DFT results

BaSrSn2Se6 in Imm2
functional: r2SCAN meta-GGA
density: 5.348 g/cm3
average nearest-neighbor distance ⟨d_NN⟩: 2.799 Å
lattice parameter a: 7.358 Å
cell length b: 10.49 Å
c: 7.530 Å
average of the 2 shortest interatomic distances from the Se site: 2.712 Å

iridium
functional: AM05
N(E) within ~0.2 eV of E_F: 0.936 states/eV per atom
average Fermi velocity: 7.737 10⁵ m/s

ordered TaTe1.5Se0.5, 2D slab
functional: r2SCAN meta-GGA
remark: doubtful
work function: 4.58 eV

ordered W0.5Mo0.5Te2 in P-6m2, hexagonal
functional: PBE+D3(BJ)
c33: 69.69 GPa
c44: 30.63 GPa
ν (Hill average): 0.171

O3-NaCrO2 in R-3m, -1% uniaxial strain along [1-100]
functional: DFT (PBE)
remark: not the ground state
magnetic moment: 0.75 μB per atom

ordered Sc0.5Al0.5N in R-3m, rhombohedral
functional: DFT (PBE)
frequency of the lowest Γ-point optical mode (negative values denote imaginary frequencies): 205.6 1/cm
⟨ε_∞⟩: 7.980

orthorhombic gadolinium scandium oxide
functional: PBE+U
enthalpy of formation: -3.91 eV/atom

Ag3Cu3In2 in Pmm2, orthorhombic
functional: DFT-LDA
density: 10.16 g/cm3
average nearest-neighbor distance ⟨d_NN⟩: 2.686 Å
lattice parameter a: 4.461 Å
cell length b: 5.631 Å
c: 4.839 Å
average of the 12 shortest interatomic distances from the In site: 2.792 Å

yttrium monoaluminate in R-3c, rhombohedral
functional: optB88-vdW
ΔE relative to Pm-3m: -100.3 meV atom⁻¹

Hf3SiO8 in Cmmm
functional: DFT (PBE)
mean atomic volume: 11.3 Å³/atom

LuScTa2O8 in Cm
functional: SevenNet-0 (machine-learned potential)
enthalpy of formation: -3.18 eV/atom

Ba2TiSnO6 in P4/mmm, tetragonal, uniaxially strained by +2.4% along [001]
functional: DFT (PBE)
average strain perpendicular to the loading direction: -0.589 %

NaCrN2 in I-42d, tetragonal, +1.6% isotropic strain within the (001) plane
functional: DFT (PBE)
lattice strain perpendicular to the (001) planes: -1.842 %

Sr2ZrCP4 in C2/m, monoclinic
functional: DFT (PBE)
average of the 2 shortest interatomic distances from the P site: 2.361 Å

Sn4SeS7, sheet
functional: r2SCAN meta-GGA
remark: doubtful
ionization potential (IP): 6.83 eV

RuCo2Si6 in P-3m1, trigonal, at 5 GPa
functional: PET-OMat-S (machine-learned potential)
mean atomic volume: 13.3 Å³/atom

iron disilicide in Fm-3m, cubic
functional: DFT (PBEsol)
enthalpy of formation: -0.35 eV/atom
lab value: FeSi2 (Cmce): formation enthalpy -81.6 kJ/mol (298 K)

WMo in Imma
functional: WC
N(E) within ~0.2 eV of E_F: 0.539 states/eV per atom
average Fermi velocity: 7.222 10⁵ m/s

Mn3Co3AsP2 in P-62m
functional: DFT (PBE)
density: 7.437 g/cm3
average nearest-neighbor distance ⟨d_NN⟩: 2.305 Å
lattice parameter a: 5.911 Å
c: 3.531 Å
average of the 12 shortest interatomic distances from the Co site: 2.572 Å

HfSi3O8 in C2/m, monoclinic
functional: DFT (PBEsol)
enthalpy of formation: -2.90 eV/atom

Pb2Sn2Se2TeS in P4/mmm
functional: DFT (PBE)
enthalpy of formation: -0.43 eV/atom

YZnSi in P-62m, hexagonal
functional: r2SCAN meta-GGA
remark: doubtful: it includes the strain energy of another functional's geometry
enthalpy of formation: -0.56 eV/atom

RuPt4 in I4/mmm, tetragonal, +1.5% isotropic strain within the (001) plane
functional: DFT (PBE)
mean atomic volume: 15.4 Å³/atom

tetragonal lead titanium oxide in P4mm, tetragonal, uniaxially strained by -0.75% along [110]
functional: DFT (PBE)
average strain perpendicular to the loading direction: 0.375 %

TiV2NbO8 in C2/m, monoclinic, -0.5% isotropic strain within the (010) plane
functional: PET-OMat-S (machine-learned potential)
energy difference ΔE with respect to the unstrained lattice: 0.487 meV atom⁻¹
average in-plane stress (tensile positive): -1.371 GPa

InAuS3 in Cc, monoclinic, +1.5% isotropic strain within the (001) plane
functional: HSE06@PBE
calculated bandgap energy: 2.00 eV

MgCdZnSe3 in P3m1, trigonal
functional: MACE-MPA-0 (machine-learned potential)
enthalpy of formation: -0.85 eV/atom

PtNiCu2 in Pmm2
functional: MACE-MPA-0 (machine-learned potential)
Hill-averaged shear modulus G_H: 62.89 GPa
E_Hill: 167.8 GPa
ν (Hill average): 0.334
polycrystalline longitudinal sound velocity: 4.506 km s⁻¹
transverse sound velocity v_t of the polycrystalline aggregate: 2.250 km s⁻¹
Debye temperature from elastic wave velocities: 321.9 K

cadmium tin nitride in R3m, rhombohedral
functional: PET-MAD-S 1.6 (machine-learned potential)
bulk modulus B_0: 117 GPa

delta-tungsten mononitride in P-6m2, hexagonal
functional: PET-OMAD-S (machine-learned potential)
mean atomic volume: 10.1 Å³/atom
lab value: volume 10.23 Å³/atom (diffraction)

ordered Ga0.5Al0.5P in P-4m2, tetragonal, -1% isotropic strain within the (001) plane
functional: DFT (PBE)
ε_s: 11.5

AgNiSn2 in P-3m1, trigonal
functional: PBE+rVV10L
remark: doubtful: it includes the strain energy of another functional's geometry
enthalpy of formation: -0.14 eV/atom